formula  symmetry  measured  theory  calculated direct gap E$_g$^dir [eV]  mass density [g/cm^3]  energy relative to competing phases [meV/atom]
Cu2Ga2Se3S  C2  CuGaS0.5Se1.5 (alloy, I-42d): band gap = 1.87 eV (experimental value quoted from Samanta)  HSE06  1.55  5.22  5